At the MACE-MPA-0 (machine-learned potential) level, orthorhombic intermetallic W4Ru2CoCu in No. 38 ([001] axis strained uniaxially by -2%) shows an E_strain of 4.833 meV per atom and a uniaxial stress (tension positive) of -5.446 GPa.
At the r2SCAN level, tetragonal intermetallic Ta2Co in No. 140 (biaxially strained by -1% in the (110) plane) shows a length of lattice vector a of 6.088 angstrom, a unit cell dimension c of 4.918 angstrom, a density of 15.34 g/cc, an average nearest-neighbor distance of 2.549 angstrom, a shortest Co–X distance (X in the first shell) of 2.459 angstrom and a first-shell Co bond distance (max.) of 2.609 angstrom. Experiment gives unstrained Ta2Co (I4/mcm) a = 6.116, c = 4.969 Å (diffraction).
According to PBEsol, hexagonal silver manganese sulfide (AgMnS2) in No. 194 has a density of states N(E) averaged over approximately E_F ± 0.2 eV of 0.404 states/eV per atom, an electron spin polarization in an energy window around E_F of -50.28 % and a maximum local spin moment of 2.049 Bohr magnetons.
According to r2SCAN, monoclinic IrSbP in No. 14 (+1.6% biaxial strain in (001), no Poisson relaxation) (remark: doubtful) has a reciprocal of the direction-averaged inverse hole effective mass of 0.297 m0.
At the PBEsol level, tetragonal intermetallic IrCoNi4Al6 in No. 107 shows a heat of formation of -0.7 eV per atom.
At the rSCAN level, tetragonal tantalum arsenide (Ta3As2) in No. 83 (remark: doubtful: it includes the strain energy of another functional's geometry) shows a heat of formation of -0.5 eV per atom.
At the PBEsol level, tetragonal intermetallic Au5Al in No. 123 (+1.6% biaxial strain in (001), no Poisson relaxation) shows a density of states N(E) averaged over approximately E_F ± 0.2 eV of 0.296 states/eV per atom, an E_strain of 7.842 meV per atom and an average in-plane normal stress (+ tensile, − compressive) of 4.444 GPa.
At the HSE06+D3 level, AlAsSiS in P3m1 (-0.5% biaxial strain in the (0001) plane) shows a calculated energy band gap of 1.9 eV.
According to r2SCAN, AcMnTeO6 in P-31m (remark: not the ground state) has a density of 6.460 g/cc, an average nearest-neighbor distance of 2.033 angstrom, a length of lattice vector a of 5.303 angstrom and a unit cell dimension c of 10.67 angstrom.
At the optB88-vdW level, 3R-gallium selenide (uniaxially strained by +1.5% along [11-20], zero transverse strain) shows a CBM effective mass of 0.12 m0. In experiments on unstrained GaSe (phase not stated), the electron mass is 1.6 m_e (along c).
At the r2SCAN level, tetragonal intermetallic LaPtCuIn2 in No. 129 (remark: doubtful) shows a density of states N(E) averaged over approximately E_F ± 0.2 eV of 0.639 states/eV per atom.
At the optB88-vdW level, hexagonal intermetallic CrSn2 in No. 180 (biaxially strained by -1.5% in the (0001) plane) shows a density of states N(E) averaged over approximately E_F ± 0.2 eV of 0.774 states/eV per atom, an electron spin polarization in an energy window around E_F of 20.19 % and a maximum local spin moment of 2.542 Bohr magnetons.
At the r2SCAN level, AgAuSn in F-43m shows a reflectance (589 nm) of 75.24 %, a refractive index at a wavelength of 589 nm of 0.931, an imaginary part of the refractive index at 589 nm of 3.364 and an imaginary part of the refractive index at 193 nm of 1.561.
According to r2SCAN, triclinic Al2GaIn2BAs6 in No. 1 (P1-ordered, unlike-pair fraction 60%) has a volume of 23 Å³ per atom.
According to r2SCAN, trigonal barium aluminum vanadium oxide (BaAl2V2O8) in No. 147 has a maximum local spin moment of 0.982 Bohr magnetons.
At the PBEsol level, In3GaGe4O14 in R-3m shows a CBM effective mass of 0.19 m0.
At the PBEsol level, rhombohedral lead zinc sulfide (Pb4ZnS5) in No. 166 (in the Pb4CdS5 lattice) (remark: doubtful: the gap is so narrow that the bands may be inverted) shows a reciprocal of the direction-averaged inverse hole effective mass of 0.141 m0.
According to r2SCAN+D3(BJ), rhombohedral ordered CdSn0.5Ge0.5S3 in No. 146 has a volume of 21 Å³ per atom.
At the r2SCAN+D3(BJ) level, C10H12N4O5S in P1 (remark: doubtful) shows a CBM effective mass of 8.58 m0.
According to PBEsol+DMFT, tetragonal triiron boride (Fe3B) in No. 121 (+3% biaxial strain in (001), no Poisson relaxation) has a largest persistent d-electron local moment in the paramagnet of 1.285 Bohr magnetons, a highest instantaneous on-site magnetic moment of the d electrons of 2.125 Bohr magnetons and a m*/m_band of 2.647.
According to r2SCAN, Ca2Ga2O5 in Ima2 has a median of the energy distribution of optical transitions of 9.666 eV.
At the HSE06 level, trigonal intermetallic Fe2Co in No. 164 (biaxially strained by +1.2% in the (0001) plane) shows a magnetization M of 2.5 μB per atom.
According to r2SCAN, tetragonal intermetallic Ti6ZnSn in No. 123 has a density of states N(E) averaged over approximately E_F ± 0.2 eV of 1.018 states/eV per atom.
According to PBEsol, SrCrMoO6 in Cm has a density of states N(E) averaged over approximately E_F ± 0.2 eV of 0.411 states/eV per atom, an electron spin polarization in an energy window around E_F of 99.28 % and a maximum local spin moment of 1.335 Bohr magnetons.
According to HSE12, fcc argon in No. 225 has a calculated energy band gap of 10.8 eV. As measured, it has a band gap of 14.2 eV (fcc).
At the PBEsol level, tetragonal intermetallic ScHfCoZn in No. 99 (magnetic moments reversed on every other (100) plane) shows a volume of 16 Å³ per atom.
At the GFN1-xTB (tight binding) level, pyrite-type SiN2 (biaxially strained by -2.4% in the (001) plane) (remark: doubtful) shows a CBM effective mass of 1.78 m0.
At the MACE-MPA-0 (machine-learned potential) level, BaBi2 in Cmcm (remark: without LO-TO splitting) shows a highest-frequency Γ mode without LO–TO splitting of 101 cm-1.
At the PBEsol+DMFT level, TiMnIrNi in P42/mmc (on the lattice of TiMnIrRu) shows a largest persistent d-electron local moment in the paramagnet of 3.662 Bohr magnetons and a highest instantaneous on-site magnetic moment of the d electrons of 3.805 Bohr magnetons.
At the GW (G0W0@r2SCAN) level, a 2D sheet of GeSc2Se4 shows a calculated energy band gap of 1.3 eV.
According to r2SCAN, orthorhombic Co2SbAsO6 in No. 63 has a magnetization M of 0.0 μB per atom.
According to PBEsol, PuB12 in Fm-3m (+2% uniaxial strain along [001]) has a density of 6.009 g/cc, an average nearest-neighbor distance of 1.785 angstrom, a shortest B–X distance (X in the first shell) of 1.703 angstrom, a first-shell B bond distance (max.) of 1.785 angstrom and a mean ε_trans of -0.362 %. When unstrained PuB12 (fcc, Fm-3m) is measured, the density is 5.842 g/cm³.